ZrAl3-type Pd3Tl (I4/mmm) by r²SCAN => lattice constant a 4.141 Å, lattice constant c 15.43 Å, density 13.15 g/cm³, mean distance to the nearest neighbour 2.826 Å [measured: a = 4.107, c = 15.303 Å (X-ray and neutron powder diffraction)]
MoH (P4₂/mmc) by GGA-PBE => volume 10 Å³ per atom
FeSe (Fm3̄m), at 3 GPa by SevenNet-0 (machine-learned potential) => volume 16 Å³ per atom [measured: FeSe (P4/nmm) at ambient pressure: volume 19.66 Å³/atom (295 K, diffraction)]
BiSe₃ (R3m) by GGA-PBEsol => density of states within about 0.2 eV of the Fermi level 0.689 states/eV per atom, mean Fermi velocity 6.317 10⁵ m/s
HfNb₂TiC₄ (C2/m), -1% biaxial strain in the (100) plane by r²SCAN => lattice constant a 10.59 Å, lattice constant b 3.139 Å, lattice constant c 5.435 Å, density 8.588 g/cm³, mean distance to the nearest neighbour 2.208 Å, shortest distance from Ti to its first shell of neighbours 2.213 Å
GaAlO₃ (R3c), -1.5% uniaxial strain along [0001] by GGA-PBEsol => hole mass (harmonic mean over directions) 1.657 m_e, energy relative to the unstrained cell 2.288 meV/atom, uniaxial stress, positive in tension -5.086 GPa
SnGeBi₂Te₅ (R3m), -1% biaxial strain in the (0001) plane by rev-vdW-DF2 => volume 33 Å³ per atom
AlBNAs (P3m1) by rev-vdW-DF2 => volume 14 Å³ per atom
InAl₂P₃ (Pmm2), +1% uniaxial strain along [010] by MACE-MPA-0 (machine-learned potential) => energy relative to the unstrained cell 0.780 meV/atom, uniaxial stress, positive in tension 1.114 GPa
Pb₂ZrTiO₆ (P4mm) by r²SCAN => density 7.833 g/cm³, mean distance to the nearest neighbour 2.043 Å, lattice constant a 5.658 Å, lattice constant c 4.301 Å, shortest distance from Pb to another atom 2.526 Å
EuPdCdHg (F4̄3m) by GGA-PBEsol => volume 22 Å³ per atom
MnCo6Pt (P4/mmm), +0.75% biaxial strain in the (100) plane by PBE+rVV10L => density of states within about 0.2 eV of the Fermi level 1.592 states/eV per atom, spin polarisation near the Fermi level -21.94 %, largest spin moment on one atom 1.854 μB